According to PBEsol, a germanium-for-silicon substitution ($\mathrm{Ge_{Si}}$) in RuCoSi$_2$ in P4/mmm, no. 123 (on 1 of 16 sublattice sites) has a density of states within about 0.4 eV of the Fermi level of 0.476 states/eV per atom.
At the HSE06 level, a freestanding sheet of In$_2$SeS in P3m1, no. 156 (N = 3 layers) (remark: doubtful) shows an ionization potential of 6.2 eV.
According to PBEsol, a neutral vacancy on the silver sublattice ($\mathrm{V_{Ag}}$) in Ag$_3$Cd in P6$_3$/mmc, no. 194 (supercell size: 24 atoms) (remark: doubtful) has a density of states within about 0.4 eV of the Fermi level of 0.321 states/eV per atom.
According to PBE0@PBE, a cristobalite-type AlPO$_4$(100) slab in I$\bar{4}$, no. 82 (film 5.1 angstroms in thickness) has an ionization potential of 10.2 eV.
According to PET-MAD-S 1.6 (machine-learned potential), a neutral copper-on-gallium antisite ($\mathrm{Cu_{Ga}}$) in CuGaAl in F$\bar{4}$3m, no. 216 (24-atom cell, μ$_i$ = μ$_i$(pure element)) has a formation energy of 0.8 eV.
At the MACE-MPA-0 (machine-learned potential) level, Zr$_3$SnSi$_4$S$_2$O$_{14}$ in Pm, no. 6 shows a volume of 13 Å³/atom.
According to vdW-DF, a Li$_3$As(110) slab in Fm$\bar{3}$m, no. 225 (film 10.8 angstroms in thickness) has an electron affinity of 2.8 eV.
According to vdW-DF-C09, the (11-20) surface of InBPAs in P3m1 (5.6 Å film) (remark: doubtful: it includes the strain energy of another functional's geometry) has a surface energy of 0.6 J/m2.
According to PBE, Y$_2$Sc$_3$In$_3$N$_8$ in Pmm2, no. 25 has a calculated band gap of 1.1 eV.
According to AM05, the (100) surface of MgO in P42/mnm (11.1 Å film) has an electron affinity of 2.2 eV. Measurements on MgO (Fm-3m) find an electron affinity of 1.2 eV.
At the r2SCAN level, IrTe$_2$ in C2/m, no. 12 shows a density of states within about 0.2 eV of the Fermi level of 0.195 states/eV per atom.
According to PBEsol, spinel ZnGa$_2$O$_4$ (remark: doubtful: it includes the strain energy of another functional's geometry) has a formation energy of -1.9 eV/atom.
According to PBE+D3(BJ), BiSbSeTe$_2$ in C2/m, no. 12 has a mean spacing of the layers of 9.850 Å.
According to HSE06@PBE, the (001) surface of rock-salt ZnO in Fm-3m (6.4 Å film) has an electron affinity of 4.0 eV. Experimentally, ZnO (P63mc) has an electron affinity of 4.42 eV (photoemission ionisation energy minus band gap).
According to PBE, SnGe$_3$Si$_2$N$_8$ in Pm, no. 6 has a calculated widest gap near the Fermi level of 2.626 eV and a calculated gap between filled and empty levels of 2.626 eV.
According to HSE06@PBE, a (001)-oriented film of GeO$_2$ (thickness ~7 Å, Sn replacing the outermost Ge atoms) has a calculated band gap of 1.9 eV.
At the PBE level, a neutral vacancy on the magnesium sublattice ($\mathrm{V_{Mg}}$) in a sheet of Mg$_2$SnBr$_6$ (supercell size: 27 atoms) shows a height between the outermost atoms of 3.436 Å, a mean outward shift of the defect site's first shell of neighbours of 0.272 Å and a largest shift of a host atom of 0.589 Å.
According to HSE03, a neutral hydrogen interstitial defect ($\mathrm{H_{i}}$) in LaYGeO$_5$ in Pc, no. 7 (supercell size: 32 atoms) has a calculated widest gap near the Fermi level of 2.971 eV, a calculated gap between filled and empty levels of 1.501 eV, a net spin moment of the cell of 1 μB and a largest spin moment on one atom of 0.201 μB.
According to revPBE+D3(BJ), Ga$_4$AlAs$_3$Sb$_2$ in Cm, no. 8 (remark: doubtful: it includes the strain energy of another functional's geometry) has a formation energy of -0.2 eV/atom.
At the PET-OMat-S (machine-learned potential) level, Ca3AgAu2PSb2 in Pm shows a bulk modulus of 56 GPa.
At the PBE level, an Au$_3$In$_2$Ga$_4$(10$\bar{1}$0) slab in P$\bar{3}$m1, no. 164 (film 7.7 angstroms in thickness) (remark: doubtful: it includes the strain energy of another functional's geometry) shows a surface energy of 0.7 J/m2.
According to RPBE, a SnF$_2$(001) slab in P4$_1$2$_1$2, no. 92 (film 10.7 angstroms in thickness) has an ionization potential of 5.5 eV.
According to PBE+D3(BJ), a freestanding sheet of Ta$_2$PdS$_6$ in C2/m, no. 12 (N = 2 layers) has a mean distance to the nearest neighbour of 2.407 Å, a height between the outermost atoms of 9.401 Å and a mean spacing of the layers of 5.740 Å.
At the PBE level, Ba2TiVO6 in P4/mmm shows a formation energy of -2.9 eV/atom.